Simulation summary

* hexagonal GaTe: MS2 computed minimum direct band gap 0.881 eV [measured: GaTe (P63/mmc): smallest direct gap = 1.45 eV (film, optical transmission)]
* SSeW (P3m1), nanosheet, 4 monolayers: MS2 (remark: doubtful: the gap is so narrow that the bands may be crossed or inverted) computed minimum direct band gap 0.610 eV [measured: SSeW (alloy, P63/mmc): optical gap = 1.77 eV (1 layer, micro-photoluminescence peak)]
* SnSiO4 (P-421m), (100) surface, 6.8 Å film: PBE computed minimum direct band gap 2.053 eV
* InS (C2/m): HSE06@PBE computed minimum direct band gap 2.142 eV [measured: InS (orthorhombic, Pnnm): smallest direct gap = 2.58 eV (single crystal, 10 K, optical absorption)]
* wurtzite InSb, (10$\bar{1}$0) surface, 4.0 Å thick film: WC computed minimum direct band gap 1.360 eV [measured: bulk InSb (ZnS type, F-43m): band gap = 0.17 eV (298 K)]
* zinc-blende AsGa (F$\bar{4}$3m): HSEsol computed minimum direct band gap 1.191 eV [measured: band gap = 1.43 eV (bulk)]
* CsI$_2$In (P$\bar{3}$m1), (10$\bar{1}$0) surface, 13.4 Å thick film: HSE06@PBE computed minimum direct band gap 3.247 eV
* anatase (O$_2$Ti), (110) surface, 4.0 Å thick film: LDA computed minimum direct band gap 1.812 eV [measured: bulk O2Ti (anatase, I41/amd): smallest direct gap = 3.98 eV (experiment quoted from earlier work)]